Formula, Space group, Case, Method, Remark, Result, measured
In₄GeS₃(100), Pmmn, film 11.1 angstroms in thickness, r²SCAN, -, surface energy 0.30 J/m2, -
Hf5Zr2C3N4, Cm, "S substituting for N (site 3 of 4), 1 in 12", MACE-MPA-0 (machine-learned potential), -, substitutional energy 1.73 eV, -
Zr₆HfN₇, C2/m, "neutral Zr vacancy (V_Zr) (site 1 of 3), 28-atom supercell, referenced to the pure elements", optB88-vdW, doubtful: it includes the strain energy of another functional's geometry, formation energy 2.90 eV, -
GaGeSe, R-3m, -, r2SCAN+D3(BJ), -, mh* (harmonic average over directions) 0.178 m0, -
ThNa₂As₂, P-3m1, -, PBEsol, -, electron effective mass m* 0.52 m0, -
Cu₇Rh₃(110), C2/m, film 7.0 angstroms in thickness, r2SCAN+D3(BJ)-ATM, -, surface energy 2.29 J/m2, -
MnTi₂Te₆, C2/m, "two-dimensional (2D) nanosheet, 2 ML", LDA, -, work function 5.14 eV, -
ZnCuAuRh, F-43m, "neutral Zn vacancy (V_Zn), 32-atom supercell, referenced to the pure elements", r²SCAN, -, formation energy 1.98 eV, -
Co₂Fe₃Mn₂, -, "slab cut parallel to the (110) plane, about 11 Å thick, orientation given in the ordered crystal's axes, with palladium in place of the outermost cobalt", WC, -, work function 4.49 eV, -
InPt₂Pr₂, P4/mbm, -, HSE06, -, DOS within ~0.2 eV of EF 0.411 states/eV per atom; spin polarisation near the Fermi level 8.39 %; highest spin moment of any atom 1.996 Bohr magnetons, -
Al₈TiHf₃, R3m, "Nb replacing Hf (Nb_Hf) (next to 12 Al, 1 Hf and 3 Ti), sublattice concentration 1/12", r²SCAN, -, lattice constant a 5.216 angstrom; c 25.54 angstrom; average of the 16 shortest interatomic distances from the doping site 3.070 angstrom; relative change in volume per atom -0.520 %, -
IrGe2, Fm-3m, "neutral Ge vacancy, 24-atom cell", LDA, -, DOS within ~0.4 eV of EF 0.514 states/eV per atom, -
SnSi₃C₂Ge₂, Fmm2, -, MS2, -, calculated band-gap energy 0.00 eV, -
Cd₄SSe₃, Amm2, "neutral S interstitial (Sᵢ), calculated in a cell of 32 atoms", LDA, -, calculated widest band gap in the vicinity of the Fermi level 0.310 eV; calculated ε(lowest unoccupied) − ε(highest occupied) 0.310 eV, -
GaAuNi₂, -, "slab cut parallel to the (100) plane, about 9 Å thick, orientation given in the ordered crystal's axes, with cobalt in place of the outermost nickel", r²SCAN, -, net spin moment 0.36 μ_B/atom, -
Al₂Ca₂Se₅, P-3m1, "Zn replacing Al (Zn_Al), sublattice concentration 1/8", DD-r2SCANH, doubtful, cell spin magnetic moment 0.000 Bohr magnetons; highest spin moment of any atom 0.000 Bohr magnetons, -
copper(II) sulfide, F-43m, -, PET-OMAD-S (machine-learned potential), -, K0 93 GPa, -
Ag3In2GaSe6, C2, -, r²SCAN, -, formation energy -0.53 eV/atom, -
Li2ZnSi, P63/mmc, "(0001) surface, 4.1 Å film", HSE06, -, calculated Eg (direct) 0.429 eV, -
AgZrHfMg(110), P4mm, film 11.1 angstroms in thickness, r²SCAN, -, average nearest-neighbor distance 2.889 angstrom; film thickness measured between the outermost atomic centers 9.063 angstrom; shortest interatomic distance 2.775 angstrom, -
MnC₆N₆H₈O₂, C2/m, "neutral O vacancy (V_O), 46-atom supercell, referenced to the pure elements", rVV10, -, formation energy 1.93 eV, -
Sc₂SiS(11-20), R-3m, film 3.7 angstroms in thickness, PET-OMat-S (machine-learned potential), -, surface energy 1.06 J/m2, -
Rb2LiCrBr6, P-3m1, -, PBEsol, -, modulus of rigidity (Hill average) 4.61 GPa; VRH Young's modulus 12.27 GPa; elastic tensor component C11 28.69 GPa; elastic tensor component C12 9.04 GPa; elastic tensor component C13 2.05 GPa; elastic tensor component C33 26.89 GPa, -
PtSiS(100), Pca2₁, film 11.5 angstroms in thickness, PBEsol, -, surface energy 1.44 J/m2, -
GaInSe₃(010), Cc, film 17.9 angstroms in thickness, SOGGA, -, calculated Eg (direct) 1.065 eV, -
molybdenum mononitride, P3m1, "Sc replacing Mo (Sc_Mo), sublattice concentration 1/18", r2SCAN+SOC, -, substitutional energy -3.80 eV, -
YSc2InN4, P2/m, "neutral In-on-Y antisite, 32-atom cell, from the pure elements", vdW-DF3-opt2, doubtful: it includes the strain energy of another functional's geometry, formation energy 4.19 eV, -
WSeTe, C2/m, "two-dimensional (2D) nanosheet, 2 ML", HLE17, -, work function 5.84 eV, -
MnZr₄(110), I4/m, film 11.0 angstroms in thickness, HSE06, -, DOS within ~0.2 eV of EF 0.883 states/eV per atom, -
PbHg₂Cu₄GeS₆Se₂, Cm, -, r²SCAN, -, mass density 6.105 g/cm^3; average nearest-neighbor distance 2.346 angstrom; lattice constant a 10.99 angstrom; cell parameter along the b axis 7.974 angstrom; c 7.976 angstrom; angle β between the conventional lattice vectors a and c 90.33 °, -
silver gallium telluride, Pmn2₁, -, PBEsol, -, V/N 30.1 Å³/atom, AgGaTe2 (I-42d): volume = 29.51 Å³/atom (diffraction)
MgCu2Zn4, I4/mmm, "(100) surface, 9.5 Å film", r²SCAN, -, surface energy 1.26 J/m2, -